Within DFT-PBEsol, CaSrF4 (space group P4/mmm) is found to have a D_calc of 3.850 g/cm^3 and an average nearest-neighbor distance ⟨d_NN⟩ of 2.400 angstrom.

Within rev-vdW-DF2, GeSiCSn (space group P3m1) is found to have a lattice parameter along the a axis of 3.250 angstrom, a lattice constant c of 23.58 angstrom, a D_calc of 5.344 g/cm^3 and an average nearest-neighbor distance ⟨d_NN⟩ of 2.266 angstrom.

Within PET-OMAD-S (machine-learned potential), Ga4In3N7 (space group R3m) is found to have an average volume per atom of 13 A^3/atom.

As measured, unstrained SnSrO3 (perovskite, Pnma) has a density of 6.434 g/cm³ (from unit-cell volume). SnSrO3 (space group P4/mbm) ((001) biaxial strain, ε = -2.25%) was studied in DFT-PBE, where its lattice parameter along the a axis equals 5.615 angstrom, its lattice constant c equals 4.252 angstrom, its D_calc equals 6.300 g/cm^3, its average nearest-neighbor distance ⟨d_NN⟩ equals 2.172 angstrom, its shortest Sr–neighbor distance in the first coordination shell equals 2.602 angstrom and its largest Sr–ligand distance in the first coordination shell equals 2.808 angstrom.

Pb2TiSnO6 (space group Fm-3m) (+1% uniaxial strain along [110]) was studied in DFT-PBE (remark: doubtful), where its harmonic mean of the directional hole effective masses equals 1.809 m0.

A sheet of Hf3SeS5 was studied in HSE06@PBE, where its VBM depth below vacuum equals 6.6 eV.

Within DFT-PBEsol, GaIn2ScN4 (space group Cm) (at p = 7.5 GPa) is found to have an average volume per atom of 13 A^3/atom.

GaInNSb (space group R3m) ((10-10) biaxial strain, ε = +0.8%) was studied in SevenNet-l3i5 (machine-learned potential), where its average volume per atom equals 23 A^3/atom.

AlScIn2O6 (space group P-6m2) was studied in hybrid DFT (HSE06), where its calculated E_g (direct) equals 4.146 eV.

Experimentally, SbI3 (R-3) has a band gap of 2.2 eV. Within DFT (LDA), rhombohedral SbI3 (space group R-3) is found to have a calculated bandgap energy of 1.9 eV.

Mg3H4O5 (space group P-3m1) was studied in PBE0@PBE, where its calculated E_g (direct) equals 6.785 eV.

Within PBE+D3(BJ), rutile SnO2 (space group P42/mnm) (+2% biaxial strain in the (001) plane, other dimensions held) is found to have a total energy per atom referenced to zero strain of 10.79 meV atom⁻¹ and an average in-plane stress (tensile positive) of 6.700 GPa.

Zn2RbBO3H2 (space group R32) was studied in HSE06@PBE, where its calculated E_g (direct) equals 5.855 eV.

Gd2Hf2O7 (space group Fd-3m) was studied in PBE+U, where its average volume per atom equals 14 A^3/atom.

Within revTPSS, In2LiAgPt4 (space group P4/mmm) is found to have an electronic density of states near the Fermi level (within about 0.2 eV) of 0.264 states/eV per atom.

SrCo2As2 (space group I4/mmm) (+6.75% shear strain between [001] and [110]) was studied in MACE-MPA-0 (machine-learned potential), where its total energy per atom referenced to zero strain equals 7.821 meV atom⁻¹ and its shear stress σ_s equals 2.063 GPa.

In experiments on Si0.75Ge0.25 (diamond-type random alloy, Fd-3m), the highest zone-centre phonon is 502 cm⁻¹ (film, 300 K, Raman scattering). Within DFT-PBEsol, GeSi3 (space group P2/m) ((001) biaxial strain, ε = +1.6%) (remark: without LO-TO splitting) is found to have a top zone-centre optical mode of 485 cm⁻¹.

SnGeS2 (space group Cm) was studied in PET-OMat-S (machine-learned potential), where its bulk modulus K equals 34 GPa.

Within MACE-MPA-0 (machine-learned potential), PbGe2Si3N8 (space group Pm) is found to have a softest optical mode frequency at q = 0 (negative if unstable) of 45.67 cm⁻¹.

Within HSE06@PBE, Al2Ga3InP6 (space group Cm) ((100) biaxial strain, ε = +1.6%) is found to have a calculated bandgap energy of 2.0 eV.

Within DFT-PBE, Ge2TiSiN4 (space group I-4) is found to have a formation energy of -0.3 eV per atom.

Zr2Rh4AlSb (space group R-3m) (+2% biaxial strain in the (0001) plane) was studied in DFT (r2SCAN), where its calculated bandgap energy equals 0.0 eV.

Within DFT-PBEsol, CuAu-type IrNb is found to have a resistivity–mean free path product in the basal plane of 5.557 10⁻¹⁶ Ω m² and a ρλ along the c-axis of 6.005 10⁻¹⁶ Ω m².

Within DFT-PBEsol, LiNa2KO2 (space group I4mm) is found to have an average volume per atom of 16 A^3/atom.

Within PBE+D3(BJ), ZrLaBr2 (space group R3m) ((0001) biaxial strain, ε = +1%) (remark: doubtful: the average over energy may be far from the value at the Fermi level itself, and can even change the other way) is found to have an electronic density of states near the Fermi level (within about 0.2 eV) of 1.144 states/eV per atom.

Within DFT-PBEsol, Zr2SrBaO6 (space group Pmm2) ((001) biaxial strain, ε = -1.5%) is found to have a calculated bandgap energy of 3.3 eV.

LaVMo2 (space group P2/m) was studied in PET-OMat-S (machine-learned potential), where its formation energy equals 0.4 eV per atom.

B11 AgTi (space group P4/nmm) (ε = +1.5% along [100], all other strain components zero) was studied in PET-MAD-S 1.6 (machine-learned potential), where its softest optical mode frequency at q = 0 (negative if unstable) equals 95.70 cm⁻¹.

Within PET-OMat-S (machine-learned potential), Ni3MnF8 (space group P2/m) is found to have an average volume per atom of 12 A^3/atom.

Within LAK, Ag5MgP (space group P4/mmm) is found to have an electronic density of states near the Fermi level (within about 0.2 eV) of 0.285 states/eV per atom.

In4CuAg (space group I422) (+1% axial strain in the [001] direction) was studied in vdW-DF-C09, where its average volume per atom equals 21 A^3/atom.

IrTiSi2 (space group P2_1/m) (+2.25% axial strain in the [001] direction) was studied in DFT-PBE, where its electronic density of states near the Fermi level (within about 0.2 eV) equals 0.581 states/eV per atom.